First-principles data

Crystal & Space group & System & Method & Result & measured \\
\hline
huntite-type gadolinium iron borate & - & - & vdW-DF-cx & elastic constant C33 195 GPa; elastic constant C44 40.6 GPa; elastic constant C66 58.6 GPa & - \\
wurtzite magnesium telluride & P6$_3$mc & - & r2SCAN+rVV10 & volume 33 Å³/atom & volume 32.42 Å³/atom (diffraction) \\
defect chalcopyrite HgGa2S4 & I-4 & - & HSEsol & calculated least direct gap 2.66 eV & smallest direct gap 2.84 eV \\
AgBiP$_2$Se$_6$ & R$\bar{3}$ & - & DFT-PBE & lattice constant a 6.751 Å; lattice constant c 45.170 Å & a = 6.652, c = 39.615 Å (single crystal, 298 K, single-crystal X-ray diffraction) \\
calcium magnesium orthosilicate olivine & - & - & vdW-DF3-opt2 & elastic constant C33 224 GPa; elastic constant C44 61.4 GPa; elastic constant C66 49.9 GPa & - \\
rocksalt potassium chloride & - & - & revPBE+D3 & bulk modulus 17 GPa & bulk modulus 19.7 GPa (4.2 K) \\
anti-ReO3 copper(I) nitride & - & - & DFT-HSE06 & lattice constant a 3.820 Å & a = 3.813 Å (anti-ReO3 type) \\
SrMgSnSe$_4$ & Fdd2 & after r2SCAN+rVV10 structural relaxation & HSE06 with spin-orbit coupling & calculated band gap 2.8 eV & SrMgSnSe4 (orthorhombic): band gap 1.8 eV \\